First-principles data

Formula  Symmetry  Case  Functional  Remark  Result  experiment
Ta4C3Si  #25  -  PBEsol  -  lowest optical phonon at the zone centre (negative if imaginary) 82.26 cm⁻¹  -
B1 InN  -  +1.5% [110] uniaxial strain  r2SCAN  without LO-TO splitting  highest zone-center phonon 310 cm⁻¹  InN (F-43m): highest zone-centre phonon = 457 cm⁻¹ (film, Raman scattering)
HIrS2  #160  -  r2SCAN  -  formation energy -0.4 eV per atom  -
WN  #186  -  r2SCAN  -  density 14.06 g/cm³; mean distance to the nearest neighbour 1.992 Å; lattice constant a 2.898 Å; lattice constant c 6.423 Å; shortest distance from W to another atom 1.992 Å  WN (hexagonal, P-6m2): density = 15940 kg/m³
NbCoSn  F-43m  -  RPA@r²SCAN  -  formation energy -0.3 eV per atom  -
Cs2ZrCl4Br2  C2/m  -  HSE06  -  lowest optical phonon at the zone centre (negative if imaginary) 28.67 cm⁻¹  -
Rb2HfCl2I4  #12  -  r2SCAN  without LO-TO splitting  highest zone-center phonon 292 cm⁻¹  -
RuAl4  P-6m2  -  PBEsol+DMFT  -  largest lasting moment of a d shell in the paramagnet 0.064 μB; largest instantaneous moment of a d shell 1.431 μB; mass enhancement of the quasiparticles 1.065  -